When KTaO3 (Pm-3m) is calculated with r2SCANh, the total magnetic moment per atom is 0.00 μ_B/atom. When the calcium gold silicide Ca6Au2Si9 (Fmmm) is calculated with r2SCAN, the E_form is -0.60 eV atom⁻¹. We ran r2SCAN on Sc3WRu4 intermetallic (Im-3m) and found that its total magnetic moment per atom is 0.00 μ_B/atom. We ran r2SCAN on HfPt5Ga2 intermetallic (I4/mmm) and found that its density ρ is 17.48 g/cm3, its energy relative to the most stable decomposition products is 66 meV atom⁻¹, its E_coh is 5.92 eV atom⁻¹ and its electronic density of states at the Fermi level N(EF) is 0.15 per eV per atom. When NbV26N27 (P-6m2) is calculated with r2SCAN, the cell volume per atom is 8.6 Å3/atom. When the (21-31) β-tellurium(VI) oxide surface is calculated with r2SCAN, the E_vac − E_VBM is 6.33 eV. When thallous arsenate (P6_3) is calculated with HSEsol, the calculated VBM–CBM gap is 3.28 eV. When MnP-type rhodium monoarsenide is calculated with LDA, the E_form is -0.51 eV atom⁻¹. We ran r2SCAN+rVV10 on the nickel palladium antimonide NiPdSb2 (P-3m1) and found that its density ρ is 9.09 g/cm3, its energy relative to the most stable decomposition products is 0 meV atom⁻¹, its E_coh is 4.06 eV atom⁻¹ and its electronic density of states at the Fermi level N(EF) is 0.39 per eV per atom. We ran r2SCAN on Rh2GeAs (Pmn2_1) and found that its E_form is -0.59 eV atom⁻¹. We ran r2SCAN+rVV10, with faces that a learned potential relaxed and DFT didn't on In4SnSe3S (Pa-3) and found that its formation energy of a 5 nm nanoparticle from MLIP-relaxed slabs (no DFT relaxation) is -0.468 eV atom⁻¹. When Cu(BF4)F2 (P2_1/c) is calculated with HSE06, the calculated Eg (direct) is 2.66 eV. We ran r2SCAN on corundum-type Mg4Ta2O9 and found that its self-trapping energy of the hole polaron is 0.87 eV and its hole polaron level above the VBM is 2.31 eV. When the silver niobium sulfide Ag2Nb3S6 (Cmc2_1) is calculated with r2SCAN, the shear modulus is 33 GPa and the elastic modulus is 88 GPa. We ran r2SCAN on TaCr2 intermetallic (P6_3/mmc) and found that its shear modulus is 90 GPa and its elastic modulus is 241 GPa. When a (02-21)-oriented surface of Ti3Cr2Tc2 intermetallic (R-3m) is calculated with r2SCAN, the E_surf is 2.56 J/m². When Hf5Ga3 (P63/mcm) is calculated with r2SCAN, the cell volume per atom is 19.5 Å3/atom. As measured, Hf5Ga3 (P63/mcm) has a volume of 19.48 Å³/atom (diffraction). We ran HSE06+D3 on Cd7PdCl12F6 (P312) and found that its calculated electronic band gap Eg with SOC included is 2.95 eV, its density ρ is 4.43 g/cm3 and its energy relative to the most stable decomposition products is 9 meV atom⁻¹. When CsTa13GaTe4 (Pmmm) is calculated with r2SCAN, the E_form is -0.22 eV atom⁻¹. We ran an optimally tuned hybrid with spin-orbit coupling on InNHF (P21) and found that its calculated VBM–CBM gap is 3.28 eV. We ran r2SCAN on a (0001)-oriented surface of strontium calcium phosphide SrCa2P2 (P-3m1) and found that its E_vac − E_VBM is 3.08 eV. When the (103) surface of Bi2O2Te (I4/mmm) is calculated with r2SCAN+D4, the E_surf is 0.57 J/m². We ran r2SCAN+U on copper(I) orthovanadate (R3c) and found that its total magnetic moment per atom is 0.00 μ_B/atom. When Fe3Sn intermetallic (R-3m) is calculated with r2SCAN, the cell volume per atom is 14.1 Å3/atom. When Fe3Sn (P63/mmc) is measured, the volume is 13.98 Å³/atom (diffraction). When Ba3Pd4 (Immm) is calculated with r2SCAN, the density ρ is 6.95 g/cm3, the E_coh is 3.77 eV atom⁻¹ and the electronic density of states at the Fermi level N(EF) is 0.202 per eV per atom. We ran r2SCAN on a (0001)-oriented surface of titanium lead carbide Ti5PbC4 (P6_3/mmc) and found that its E_surf is 1.25 J/m². We ran r2SCAN on MgMn2Fe4Sn6 (Cmmm) and found that its density ρ is 7.72 g/cm3, its E_coh is 3.55 eV atom⁻¹ and its electronic density of states at the Fermi level N(EF) is 0.517 per eV per atom. We ran r2SCAN+rVV10 on the lead bismuth telluride PbBi3Te6 (R-3m) and found that its density ρ is 7.71 g/cm3, its energy relative to the most stable decomposition products is 50 meV atom⁻¹, its E_coh is 2.83 eV atom⁻¹ and its electronic density of states at the Fermi level N(EF) is 0.53 per eV per atom. We ran r2SCAN on the (0001) surface of Na8SiO6 (P63cm) (remark: may be polar) and found that its E_surf is 0.65 J/m². When neutral V_O in praseodymium palladium oxide Pr2Pd2O7 (Fd-3m) (μ_O at the O-rich limit) is calculated with r2SCAN, the E_f is 2.47 eV. We ran r2SCAN on a (10-14)-oriented surface of copper gold telluride CuAuTe3 (P3m1) (slab: large) and found that its r²SCAN adsorption energy of CO is -0.51 eV. We ran r2SCAN on the (21-30) surface of HfZr2 (P6/mmm) and found that its workfunction is 3.81 eV.